We ran N12-SX on InMgCsAs2 (C2/m, no. 12) and found that its calculated min. direct gap is 1.370 eV. When Ga4N3As(010) surface (Cm, no. 8) (6.7 Å thin film) is calculated with hybrid DFT (HSE06), the calculated min. direct gap is 1.951 eV. When Pb2K2Ge2O7 (P-3, no. 147) is calculated with HISS, the calculated min. direct gap is 4.885 eV. We ran r²SCAN+rVV10 on a two-dimensional (2D) nanosheet of Bi3SbS2Te4 (Pm, no. 6) (thickness of 2 layers) and found that its calculated min. direct gap is 0.536 eV. When CaSrGe(100) surface (P4/nmm, no. 129) (22.0 Å thin film) is calculated with DFT (PBEsol), the calculated min. direct gap is 0.270 eV. When the (11-20) surface of InSiO3 (P-31m) (9.5 Å film) is calculated with mBEEF, the calculated min. direct gap is 2.910 eV. We ran DFT (r2SCAN) on Sn2Ca6O (Fm-3m, no. 225) and found that its calculated min. direct gap is 0.568 eV. When the (001) surface of CoPS (P21/c) (13.3 Å film) is calculated with r²SCAN+rVV10, the calculated min. direct gap is 0.442 eV. We ran hybrid DFT (HSE06) on InAsF6(11-20) surface (R-3, no. 148) (7.6 Å thin film) and found that its calculated min. direct gap is 5.509 eV. When BeBaPH(11-20) surface (P3m1, no. 156) (6.0 Å thin film) is calculated with HISS, the calculated min. direct gap is 2.340 eV. We ran vdW-DF3-opt2 on NiHfGe(110) surface (F-43m, no. 216) (8.2 Å thin film) (remark: doubtful: the gap is so narrow that the bands may be crossed or inverted) and found that its calculated min. direct gap is 0.229 eV. When the (010) surface of BaZnO2 (Pna21) (3.7 Å film) is calculated with HSE12, the calculated min. direct gap is 3.773 eV. We ran HISS on AlMg2NaS4(100) surface (I-42m, no. 121) (15.0 Å thin film) and found that its calculated min. direct gap is 3.615 eV. We ran hybrid DFT (HSE06) on In3NP2(110) surface (Cmc2_1, no. 36) (11.5 Å thin film) and found that its calculated min. direct gap is 1.522 eV. We ran HISS on the (010) surface of Sn2STe (Pmc21) (13.8 Å film) (remark: doubtful: the cells may differ in a second way, such as a distortion that only some of them made, so their differences needn't come from the stated change) and found that its calculated min. direct gap is 0.972 eV. We ran DFT (PBEsol) on a slab model of the (100) surface of Zn2Cd3S5 (~8 Å slab cut parallel to {110} of the cubic parent structure, with Te occupying the outermost S sites) and found that its calculated min. direct gap is 1.185 eV. When Al3GaAs2Sb2(11-20) surface (P3m1, no. 156) (4.2 Å thin film) is calculated with hybrid DFT (HSE06), the calculated min. direct gap is 2.373 eV. We ran DFT (r2SCAN) on the (010) surface of CdSnO3 (P21/m) (9.8 Å film) and found that its calculated min. direct gap is 1.354 eV. As measured, bulk CdSnO3 (Pnma) has a band gap of 3.0 eV (powder). When HfY2O5(001) surface (Cmcm, no. 63) (16.1 Å thin film) is calculated with vdW-DF-C09, the calculated min. direct gap is 3.570 eV. We ran DFT (PBEsol) on In2CuAsTe2(100) surface (I-4m2, no. 119) (8.7 Å thin film) and found that its calculated min. direct gap is 0.222 eV. We ran PBEsol+D3 on the (11-20) surface plane of cesium hexafluoroaurate(V) (R-3m, no. 166) (4.0 Å thin film) and found that its calculated min. direct gap is 1.923 eV. When the (010) surface of Zn5SeTe4 (Cm) (8.5 Å film) is calculated with DFT (r2SCAN), the calculated min. direct gap is 2.311 eV. We ran hybrid DFT (HSE06) on Sn4CdTe5(110) surface (I4, no. 79) (13.9 Å thin film) and found that its calculated min. direct gap is 0.952 eV. We ran hybrid DFT (HSE06) on In3P2Sb(110) surface (Cmc2_1, no. 36) (12.7 Å thin film) and found that its calculated min. direct gap is 1.593 eV.